Calculated properties

Compound & Symmetry & Method & Cell volume per atom [Å3/atom] & observed \\
\hline
tetragonal Zn5Cu2Ru & I4/mmm, tetragonal & r2SCAN & 12.9 & - \\
Mg11Cd4ZnTe16 & I-42m & HSEsol & 33.0 & - \\
tetragonal BeZn3Te4 & I-42m, tetragonal & r²SCAN+rVV10 & 26.6 & - \\
rhombohedral CaSrO2 & R-3m, rhombohedral & HSE06 & 15.4 & - \\
tetragonal Pd2Zr & I4/mmm, tetragonal & r2SCAN & 17.2 & - \\
orthorhombic Ni7Ca2P4 & Pmn21, orthorhombic & r2SCAN & 13.2 & volume 13.61 Å³/atom (diffraction) \\
orthorhombic NiLaNa & Cmcm, orthorhombic & r2SCAN & 29.3 & - \\
LiNbO3-type zinc metatitanate & - & r2SCAN & 10.3 & - \\
orthorhombic CuSbS & Pnma, orthorhombic & r²SCAN+rVV10 & 22.1 & - \\
tetragonal Ti2La3N6 & I4/mmm, tetragonal & r2SCAN & 14.6 & - \\
monoclinic Bi2Ba5O2 & C2/m, monoclinic & r²SCAN+rVV10 & 34.2 & - \\
Magnéli phase W10O29 & - & r²SCAN+U+rVV10 & 13.8 & volume 13.67 Å³/atom (diffraction) \\
orthorhombic InScSe3 & Fddd, orthorhombic & r2SCAN & 25.6 & - \\
lepidocrocite (iron oxyhydroxide) & Cmc21, orthorhombic & r²SCAN+U+rVV10 & 9.2 & volume 9.32 Å³/atom (diffraction) \\
orthorhombic Rh4NbMg3 & Pmmm, orthorhombic & r2SCAN & 15.1 & - \\
orthorhombic ScLiGeO4 & Pnma, orthorhombic & r²SCAN+rVV10 & 11.2 & - \\